{"formula": "zinc germanium nitride (ZnGeN2)", "sg": "P3m1", "lab value": "ZnGeN2 (Pna21): volume 11.40 Å³/atom (diffraction)", "xc": "DFT (LDA)", "volume [Å³/atom]": 11.2}
{"formula": "K6BiSbO8", "sg": "P2", "xc": "DFT-PBE", "mean electron mass [m_e]": 0.57}
{"formula": "NaH6SO6F", "sg": "R3", "xc": "DFT-PBE", "mean electron mass [m_e]": 0.68}
{"formula": "Ge5SiP6", "case": "sheet, under an in-plane biaxial strain of +1.2%", "xc": "DFT-PBEsol", "calculated smallest direct gap [eV]": 1.740}